DFT results

Crystal & Symmetry & System & Method & Remark & Result & experimental value \\
\hline
Sn$_{3}$S$_{2}$Se$_{4}$ & P-3m1, trigonal & P-3m1 atomic arrangement with 17% mixed pairs & LDA & doubtful: it includes the strain energy of another functional's geometry & ΔH$_{f}$ -0.38 eV per atom & - \\
BaAg$_{2}$GeSe$_{3}$S & Cm, monoclinic & (010) biaxial strain, ε = +0.75% & r²SCAN & - & mean atomic volume 26.3 Å³ per atom & - \\
PtB (platinum monoboride) & R-3m, rhombohedral & - & LDA & - & mean atomic volume 11.2 Å³ per atom & PtB (P63/mmc): volume 9.91 Å³/atom (diffraction) \\
In$_{5}$GaAs$_{2}$Sb$_{4}$ & Pm, monoclinic & +1% [010] uniaxial strain, lateral dimensions fixed & HSE06 & - & calculated band gap 0.00 eV & - \\
Cs$_{2}$AuBi & Cmcm, orthorhombic & - & LDA & doubtful: it includes the strain energy of another functional's geometry & ΔH$_{f}$ -0.42 eV per atom & - \\
NaCuSe & Cmme, orthorhombic & (001) biaxial strain, ε = -2% & MACE-MPA-0 (machine-learned potential) & doubtful: it relaxed to a cell whose proportions differ from the given one's by over 8% & mean atomic volume 25.4 Å³ per atom & unstrained NaCuSe (P4/nmm): volume 19.11 Å³/atom (diffraction) \\
C$_{8}$H$_{8}$N$_{2}$Se$_{2}$ & C2/c, monoclinic & under 3 GPa pressure & HSE06+D3 & - & CBM effective mass 0.81 m_e & - \\
C2H6N10O2 & P-1 & - & HSE06+D3 & doubtful: two programs disagree under rVV10 & CBM effective mass 2.76 m_e & - \\